Calculated properties

- HfV₂Ga₄ [No. 139]: SG4 calculated band gap 0.0 eV [expt.: band gap 0 eV (a metal, no gap)]
- Ta₃Nb₃As₃Sb₂P [No. 5], under biaxial strain of -2.25% in the (001) plane: r2SCANh volume per atom 18 Å^3/atom
- Ca₂CoO₃ [No. 164], fixed Ca₂MnO₃ cell: r2SCAN meta-GGA (remark: doubtful: the run may have ended in a false, metastable or unconverged electronic or spin state; without LO-TO splitting) highest Γ-point phonon frequency 499 cm^-1
- ScInO₃ [No. 33]: DFT (PBEsol) hole conductivity effective mass (directional harmonic mean) 2.062 m_e, polycrystalline shear modulus in the Voigt-Reuss-Hill approximation 76.57 GPa, Young's modulus E in the Hill approximation 201.3 GPa, largest normal-mode wavenumber at the simulation cell's Brillouin-zone center 618.3 cm^-1, Poisson's ratio νH in the Hill approximation 0.314, polycrystalline longitudinal sound velocity 6.935 km/s